Formula; Symmetry; System; Theory; Result; experiment
ScHfN; P-6m2; -; HSE12s; lowest optical-branch frequency at the BZ center (negative for an imaginary mode) 51.29 cm-1; -
white tin (elemental tin); -; -1.2% uniaxial strain along [100]; DFT (PBEsol); "lowest optical-branch frequency at the BZ center (negative for an imaginary mode) 42.62 cm-1; total EPC strength λ 0.776; electronic mean free path ℓ at room temperature 9.061 nm"; unstrained Sn (I41/amd): electron–phonon coupling constant 0.72 (tunnelling)
Ag4Al3; Immm; +2% biaxial strain in the (001) plane; DFT (PBEsol); lowest optical-branch frequency at the BZ center (negative for an imaginary mode) 49.94 cm-1; -
calcium pyrovanadate; P-1; +2% biaxial strain in the (001) plane, other dimensions held; r2SCAN meta-GGA; "lowest optical-branch frequency at the BZ center (negative for an imaginary mode) 61.79 cm-1; ⟨ε_∞⟩ 3.701; long-wavelength index of refraction (isotropic average) 1.924"; -
Ta5Hg; P4/mmm; -; rev-vdW-DF2; lowest optical-branch frequency at the BZ center (negative for an imaginary mode) 39.20 cm-1; -
lead diselenide; Pa-3; +1.2% biaxial strain in the (111) plane; DFT (PBEsol); lowest optical-branch frequency at the BZ center (negative for an imaginary mode) 12.70 cm-1; -
MoAu4; R-3m; -; r2SCAN meta-GGA; lowest optical-branch frequency at the BZ center (negative for an imaginary mode) 27.98 cm-1; -
TiNbNi2Zn2; P-3m1; +2% uniaxial strain along [1-100], other dimensions held; PET-OMat-S (machine-learned potential); lowest optical-branch frequency at the BZ center (negative for an imaginary mode) 90.88 cm-1; -
Sc2Hf2O7; C2/m; -; MACE-MPA-0 (machine-learned potential); lowest optical-branch frequency at the BZ center (negative for an imaginary mode) 57.27 cm-1; -
Ba4MgAl; P4/mmm; on the lattice of Ba4MgIn; DFT (PBEsol); lowest optical-branch frequency at the BZ center (negative for an imaginary mode) 28.65 cm-1; -
carbon; Fd-3m; +1.2% uniaxial strain along [111]; r2SCAN meta-GGA; "lowest optical-branch frequency at the BZ center (negative for an imaginary mode) 1286 cm-1; orientation-averaged phonon thermal conductivity at room temperature 2205 W m-1 K-1; κ_ph(300 K) perpendicular to the c axis 2218 W m-1 K-1; c-axis phonon thermal conductivity κ_ph at room temperature 2177 W m-1 K-1; orientation-averaged phonon thermal conductivity at room temperature for isotopically pure material 3149 W m-1 K-1"; "unstrained C (Fd-3m): thermal conductivity 2200 W/(m K) (300 K); unstrained C (diamond, Fd-3m): thermal conductivity 21 W/(cm K), thermal conductivity 2100 W/(m K) (typical value)"
LiCuSe; F-43m; -; DFT (PBEsol); lowest optical-branch frequency at the BZ center (negative for an imaginary mode) 129.9 cm-1; -
Cr6O; P-31m; -; PET-MAD-S 1.6 (machine-learned potential); lowest optical-branch frequency at the BZ center (negative for an imaginary mode) -97.09 cm-1; -
TaPd2Al; P4/mmm; +2% biaxial strain in the (001) plane; HISS+SOC; lowest optical-branch frequency at the BZ center (negative for an imaginary mode) 117.8 cm-1; -
Pb2Mg2S3Se; Pmm2; -; PET-MAD-S 1.6 (machine-learned potential); lowest optical-branch frequency at the BZ center (negative for an imaginary mode) -55.72 cm-1; -
defect chalcopyrite manganese gallium sulfide; -; -; SevenNet-0 (machine-learned potential); lowest optical-branch frequency at the BZ center (negative for an imaginary mode) 91.76 cm-1; -